## Sn2SSe3 [Pm], sheet, 3 layers
rev-vdW-DF2 results
computed energy gap: 0.62 eV

## alpha-Co, (0001) surface, 10.1 Å thin film
LDA (VWN) results
computed energy gap: 0.00 eV
experiment: bulk Co (P63/mmc): band gap 0 eV (a metal, no gap)

## Nb, (1 1 1) surface, 13.2 Å thin film
DFT (r2SCAN) results
computed energy gap: 0.00 eV
experiment: bulk Nb (Im-3m): band gap 0 eV (a metal, no gap)

## InSb, thin (110)-oriented layer, approximately 9 Å thick, with P on the outermost Sb sites
PBEsol+D3(BJ) results
computed energy gap: 0.61 eV

## Cu<sub>3</sub>VSe<sub>2</sub>S<sub>2</sub> [Cmm2, #35]
B3LYP results
remark: doubtful: the run may have ended in a false, metastable or unconverged electronic or spin state
computed energy gap: 2.19 eV

## B4Al4P6SbAs [Imm2]
hybrid DFT (HSE06) results
computed energy gap: 0.67 eV

## GaAl<sub>2</sub>P<sub>3</sub> [P3m1, #156], (11-20) surface, 7.7 Å thin film
GLLB-SC results
computed energy gap: 2.49 eV

## CoNi<sub>2</sub>, thin (0001)-oriented layer, ~12 Å thick ({111} of the parent cubic lattice), outermost Ni replaced by Pt
DFT (PBEsol) results
computed energy gap: 0.00 eV

## Hf3ZrTi2N6 [C2/m]
DFT (r2SCAN) results
computed energy gap: 0.00 eV

## NbW<sub>2</sub> [Fmmm, #69], (0 1 0) surface, 4.5 Å thin film
DFT (PBE) results
computed energy gap: 0.00 eV

## wurtzite CdSe, (10-10) surface, 11.2 Å thin film
DFT (PBEsol) results
computed energy gap: 1.13 eV
experiment: bulk CdSe (hexagonal, P63mc): band gap 1.74 eV

## rutile SnO<sub>2</sub>, (1 1 0) surface, 10.1 Å thin film
HSE06@PBE results
computed energy gap: 2.19 eV
experiment: bulk SnO2 (P42/mnm): band gap 3.6 eV (300 K, optical)

## β-InSe [P63/mmc], sheet, 3 layers
PBE+D3(BJ) results
computed energy gap: 0.79 eV
experiment: bulk InSe (P63/mmc): band gap 1.34 eV (12 K, photoluminescence)

## wurtzite MgO [P6<sub>3</sub>mc, #186]
hybrid DFT (HSE06) results
computed energy gap: 5.09 eV
experiment: MgO (phase not stated): band gap 7.8 eV (bulk value, approximate)

## ordered Ge<sub>0.8</sub>Si<sub>0.2</sub> [C2/m, #12], (1 0 0) surface, 5.7-Å-thick slab passivated with hydrogen
HSE06@PBE results
computed energy gap: 2.35 eV
experiment: bulk Ge0.8Si0.2 (diamond, random alloy, Fd-3m): band gap 0.85 eV (300 K)

## ordered Si<sub>0.5</sub>Ge<sub>0.5</sub> [P3m1, #156]
PBEsol0 results
computed energy gap: 1.64 eV
experiment: Si0.5Ge0.5 (alloy, amorphous): optical gap 1.45 eV (film, hydrogenated a-Si,Ge:H, about 50 at.% Ge, glow discharge, Tauc plot)

## ScFeCl<sub>6</sub> [R3, #146], isolated sheet, 1L nanosheet
DFT (PBEsol) results
computed energy gap: 0.74 eV

## altaite (PbTe), (0 0 1) surface, 6.4 Å thin film
HSEsol results
computed energy gap: 1.63 eV
experiment: bulk PbTe (NaCl type, Fm-3m): band gap 0.29 eV (at L)

## PbFI [P4/nmm]
DFT (LDA) results
computed energy gap: 1.63 eV

## BiSbSeTe<sub>2</sub> [P2/m, #10], isolated sheet, 1L nanosheet
PBE+D3(BJ) results
computed energy gap: 0.73 eV

## RbNa [Pm-3m]
DFT (PBEsol) results
computed energy gap: 0.00 eV

## HfSnO4 [Cmmm], (010) surface, 10.2 Å film
DFT (PBEsol) results
computed energy gap: 1.35 eV

## GeSiC2 [R3m], (11-20) surface, 9.5 Å film
DFT (LDA) results
computed energy gap: 0.00 eV

## CuPt-ordered GaP<sub>0.5</sub>As<sub>0.5</sub>, (11-20) surface, 4.0 Å thin film
HSE06@PBE results
computed energy gap: 2.44 eV
experiment: bulk GaP0.5As0.5 (alloy, F-43m): band gap 2.0 eV (300 K)